DFT results

CdIn2SiP4 (No. 121)
functional: DD-RSH-CAM with spin-orbit coupling
computed VBM–CBM gap: 2.08 eV

Bi3MgZn2O8 (No. 2)
functional: r²SCAN
computed VBM–CBM gap: 0.00 eV

zinc blende BeSe
functional: TASK
computed VBM–CBM gap: 3.97 eV
measured: band gap = 4.2 eV

BeSiS3 (No. 136)
functional: GW (G0W0@r²SCAN)
computed VBM–CBM gap: 4.38 eV

CdZnGa3As3S2 (No. 31)
functional: HSE06
computed VBM–CBM gap: 1.31 eV

FePdS (No. 11)
functional: r²SCAN
computed VBM–CBM gap: 0.00 eV

α-Zr
functional: r²SCAN+D4
computed VBM–CBM gap: 0.00 eV
measured: band gap = 0 eV (a metal, no gap)

Ge8Te7Se (R3m)
functional: HSE06
computed VBM–CBM gap: 0.63 eV

C-type Gd2O3
functional: r²SCAN
computed VBM–CBM gap: 3.91 eV
measured: band gap = 5.4 eV (cubic)

NaCaI3 (No. 161)
functional: G0W0 with spin-orbit coupling
computed VBM–CBM gap: 6.02 eV

RbK2CoV2O8 (No. 12)
functional: r²SCAN+rVV10
computed VBM–CBM gap: 0.79 eV

SrPbO2 (P21/m)
functional: r²SCAN+rVV10
computed VBM–CBM gap: 2.52 eV

Rb3MgTiBr9 (No. 182)
functional: DD-r²SCANH with spin-orbit coupling
computed VBM–CBM gap: 4.00 eV

Y3SbO3 (Pnma)
functional: HSE06
computed VBM–CBM gap: 0.87 eV

ordered ZnTe0.8Se0.2 (No. 156)
functional: DD-r²SCANH with spin-orbit coupling
computed VBM–CBM gap: 1.48 eV

K3LiCuSiAs3 (P-6)
functional: r²SCAN+rVV10
computed VBM–CBM gap: 0.19 eV

RaAg2GeS4 (No. 23)
functional: HSE06
computed VBM–CBM gap: 1.77 eV

BaSrHgSn (No. 216)
functional: HSE06
computed VBM–CBM gap: 0.39 eV

ThPt2CdBi2 (I-42d)
functional: r²SCAN+rVV10
computed VBM–CBM gap: 0.00 eV

scheelite-type LiBiF4
functional: HSE06
computed VBM–CBM gap: 6.27 eV

PtGeTe (No. 29)
functional: r²SCAN+rVV10
computed VBM–CBM gap: 0.20 eV

KIn2O3 (No. 139)
functional: HSE06
computed VBM–CBM gap: 2.34 eV

Mg4SnGeS6 (P-3m1)
functional: HSE06+D3
computed VBM–CBM gap: 1.62 eV

Ag2ZnSiTe4 (No. 82)
functional: HSE06
computed VBM–CBM gap: 1.52 eV